| Crystal | Symmetry | System | Theory | Result | observed |
|---|---|---|---|---|---|
| CuAu-ordered GaP₀.₅As₀.₅ | P-4m2, tetragonal | - | r2SCAN | second-order elastic constant C33 127.6 GPa; second-order elastic constant C44 69.79 GPa; Hill-averaged Poisson ratio 0.226; empirically estimated Vickers hardness 8.547 GPa; longitudinal wave speed cL in a polycrystal 5.806 km/s; polycrystalline shear wave velocity 3.457 km/s | - |
| tetragonal RbCdSb | P4/nmm, tetragonal | fixed KCdSb cell | PBEsol | second-order elastic constant C33 51.81 GPa; second-order elastic constant C44 6.38 GPa; Hill-averaged Poisson ratio 0.339; longitudinal wave speed cL in a polycrystal 2.926 km/s; polycrystalline shear wave velocity 1.443 km/s; elastic Debye temperature θD 153.3 K | - |
| tetragonal ordered SrHf₀.₅Zr₀.₅O₃ | P4/mmm, tetragonal | - | PBE | second-order elastic constant C33 321.6 GPa; second-order elastic constant C44 76.37 GPa | - |
| trigonal ordered AlP₀.₅As₀.₅ | P3m1, trigonal | - | PBE | second-order elastic constant C33 154.5 GPa; second-order elastic constant C44 34.47 GPa; Hill-averaged Poisson ratio 0.263; empirically estimated Vickers hardness 6.336 GPa; longitudinal wave speed cL in a polycrystal 6.601 km/s; polycrystalline shear wave velocity 3.743 km/s | - |
| tetragonal SnCuO₂ | P4mm, tetragonal | - | PBE+D3(BJ) | second-order elastic constant C33 14.76 GPa; second-order elastic constant C44 3.98 GPa; Hill-averaged Poisson ratio 0.318 | - |
| rhombohedral Mg₂HfSiO₆ | R3, rhombohedral | - | PBEsol | second-order elastic constant C33 230.0 GPa; second-order elastic constant C44 84.21 GPa; Hill-averaged Poisson ratio 0.256; longitudinal wave speed cL in a polycrystal 7.012 km/s; polycrystalline shear wave velocity 4.015 km/s; elastic Debye temperature θD 617.2 K | - |
| wurtzite AlP | P63mc | - | LAK | second-order elastic constant C33 192.4 GPa; second-order elastic constant C44 45.72 GPa | - |
| rutile hafnia | - | - | SCAN | second-order elastic constant C33 509.3 GPa; second-order elastic constant C44 114.1 GPa; Hill-averaged Poisson ratio 0.295; longitudinal wave speed cL in a polycrystal 6.432 km/s; polycrystalline shear wave velocity 3.469 km/s; elastic Debye temperature θD 500.1 K | HfO2 (P21/c): Debye temperature 484 K (polycrystal, from elastic constants, from sonic-resonance elastic moduli); HfO2 (phase not stated): Poisson's ratio 0.25 (bulk value) |
| tetragonal La₂TiRuO₆ | P4/mmm, tetragonal | - | PBEsol | second-order elastic constant C33 433.3 GPa; second-order elastic constant C44 10.09 GPa; Hill-averaged Poisson ratio 0.395 | - |
| A-lanthana | - | - | PBEsol | second-order elastic constant C33 133.2 GPa; second-order elastic constant C44 64.23 GPa | - |
| tetragonal ordered Ge₀.₁₂₅Si₀.₈₇₅ | I-42m, tetragonal | - | LDA | second-order elastic constant C33 150.0 GPa; second-order elastic constant C44 73.09 GPa; Hill-averaged Poisson ratio 0.225; empirically estimated Vickers hardness 9.114 GPa; longitudinal wave speed cL in a polycrystal 7.856 km/s; polycrystalline shear wave velocity 4.679 km/s | - |
| alpha-SnO | P4/nmm | - | rev-vdW-DF2 | second-order elastic constant C33 32.93 GPa; second-order elastic constant C44 27.41 GPa; Hill-averaged Poisson ratio 0.243 | - |
| rhombohedral ordered Ga₀.₅Al₀.₅Sb | R3m, rhombohedral | - | LDA | second-order elastic constant C33 112.3 GPa; second-order elastic constant C44 29.49 GPa; Hill-averaged Poisson ratio 0.253; empirically estimated Vickers hardness 5.026 GPa; longitudinal wave speed cL in a polycrystal 4.474 km/s; polycrystalline shear wave velocity 2.573 km/s | Ga0.5Al0.5Sb (alloy, F-43m): Knoop hardness 335 kgf/mm² (polycrystal) |
| wurtzite CdSe | P63mc | - | PBEsol | second-order elastic constant C33 82.22 GPa; second-order elastic constant C44 12.77 GPa; Hill-averaged Poisson ratio 0.370; longitudinal wave speed cL in a polycrystal 3.574 km/s; polycrystalline shear wave velocity 1.623 km/s; elastic Debye temperature θD 178.9 K | C33 83.55 GPa (hexagonal, single crystal, 298 K), C44 13.17 GPa (single crystal, 298 K), Poisson's ratio 0.37, longitudinal speed of sound 3.57 km/s (single crystal, low temperature, resonant Brillouin scattering), transverse speed of sound 1.59 km/s, Debye temperature 181 K |
| trigonal ScI₃ (scandium triiodide) | P-31m, trigonal | - | PBE+D3(BJ) | second-order elastic constant C33 22.18 GPa; second-order elastic constant C44 5.28 GPa; Hill-averaged Poisson ratio 0.226 | - |
| tetragonal ordered Sc₀.₅In₀.₅N | P4/mmm, tetragonal | - | LDA | second-order elastic constant C33 337.1 GPa; second-order elastic constant C44 132.8 GPa | - |
| trigonal MgBeO₂ | P3m1, trigonal | - | LDA | second-order elastic constant C33 307.2 GPa; second-order elastic constant C44 45.02 GPa; Hill-averaged Poisson ratio 0.343; longitudinal wave speed cL in a polycrystal 8.818 km/s; polycrystalline shear wave velocity 4.314 km/s; elastic Debye temperature θD 687.9 K | - |
| tetragonal HgIn₂S₄ (mercury indium sulfide) | P-42m, tetragonal | - | PBE | second-order elastic constant C33 41.08 GPa; second-order elastic constant C44 21.49 GPa; Hill-averaged Poisson ratio 0.277; longitudinal wave speed cL in a polycrystal 3.298 km/s; polycrystalline shear wave velocity 1.832 km/s; elastic Debye temperature θD 202.5 K | - |
| trigonal CaMg₂Bi₂ | P-3m1, trigonal | - | WC | second-order elastic constant C33 61.79 GPa; second-order elastic constant C44 27.21 GPa; Hill-averaged Poisson ratio 0.238; longitudinal wave speed cL in a polycrystal 3.561 km/s; polycrystalline shear wave velocity 2.087 km/s; elastic Debye temperature θD 221.9 K | - |
| tetragonal ordered CdSe₀.₅Te₀.₅ | P-4m2, tetragonal | - | PBEsol | second-order elastic constant C33 56.44 GPa; second-order elastic constant C44 20.20 GPa | - |
| hexagonal WO₂ (tungsten dioxide) | P6₃/mmc, hexagonal | - | rev-vdW-DF2 | second-order elastic constant C33 94.17 GPa; second-order elastic constant C44 14.73 GPa | - |
| Na4LiF5 | I4/mmm | - | PBE | second-order elastic constant C33 93.81 GPa; second-order elastic constant C44 29.49 GPa | - |
| tetragonal TiSiO₄ (titanium orthosilicate) | P-42₁m, tetragonal | fixed GeSiO₄ cell | PBE | second-order elastic constant C33 630.0 GPa; second-order elastic constant C44 162.3 GPa | - |
| rhombohedral BP (boron phosphide) | R3m, rhombohedral | - | rev-vdW-DF2 | second-order elastic constant C33 23.40 GPa; second-order elastic constant C44 7.27 GPa | - |